Crystal; Space group; Case; observed; Theory; Formation energy [eV/atom]
titanium chromium carbide TiCrC2; P63/mmc; -; -; r²SCAN+rVV10; -0.47
GePb2Se2Te; P3m1; -; -; r²SCAN+rVV10; -0.43
lanthanum ruthenium antimonide La5Ru19Sb12; P-62m; -; -; DFT-r2SCAN; -0.33
potassium neptunium oxide K2NpO4; I4/mmm; -; K2NpO4 (phase not stated): formation enthalpy = -1784.3 kJ/mol (298.15 K); DFT-r2SCAN; -2.72
yttrium scandium telluride YSc2Te; Cmcm; -; -; DFT-PBEsol; -0.70
Bi2OS2; P4/nmm; -; -; vdW-DF3-opt2; -0.77
manganese chromium sulfide Mn3CrS6; R-3; -; -; DFT-r2SCAN; -0.89
barium indium oxide Ba5In2O2; C2/m; -; -; r²SCAN+rVV10; -1.50
K7Au3O2; I4/mmm; -; -; DFT-r2SCAN; -0.73
Ag7MgO28P8; C2; -; -; DFT-r2SCAN; -1.71
barium rhenium nitride Ba2ReN3; Cmce; -; -; DFT-r2SCAN; -0.82
sodium cadmium tin sulfide Na2CdSnS4; I-4; -; -; r²SCAN+rVV10; -0.94
copper magnesium aluminum oxide CuMg30AlO32; P4/mmm; -; -; DFT-HSE06; -2.74
mercury cadmium telluride Hg3CdTe4; P-43m; -; -; HSEsol; -0.33
intermetallic Sc6Mg5Sn; Cmmm; -; -; DFT-r2SCAN; -0.18
intermetallic Ni7Pt5; P2; -; -; DFT-r2SCAN; -0.10
O6SbTaTi; Cc; -; -; DFT-HSE06; -2.57
AlAsSeZn; R3m; -; -; DFT-HSE06; -0.74
scheelite-type O4SiZr; -; -; O4SiZr (tetragonal, I41/amd): formation enthalpy = -1990 kJ/mol, or -3.437 eV/atom; DFT-r2SCAN; -3.35
sodium barium niobium oxide NaBaNb2O6; P4/mmm; -; -; DFT-r2SCAN; -2.93
2H-S2W; -; without spin polarization; S2W (P63/mmc): formation enthalpy = -259.4 kJ/mol (thermochemical tables); r²SCAN+rVV10; -0.91
NdMnO4; I41/amd; -; -; DFT-r2SCAN; -2.60
Ge4OSi28Ti32; P1; without spin polarization; -; DFT-r2SCAN; -0.78
rubidium potassium aluminum phosphide Rb2KAlP2; Ibam; -; -; r²SCAN+rVV10; -0.63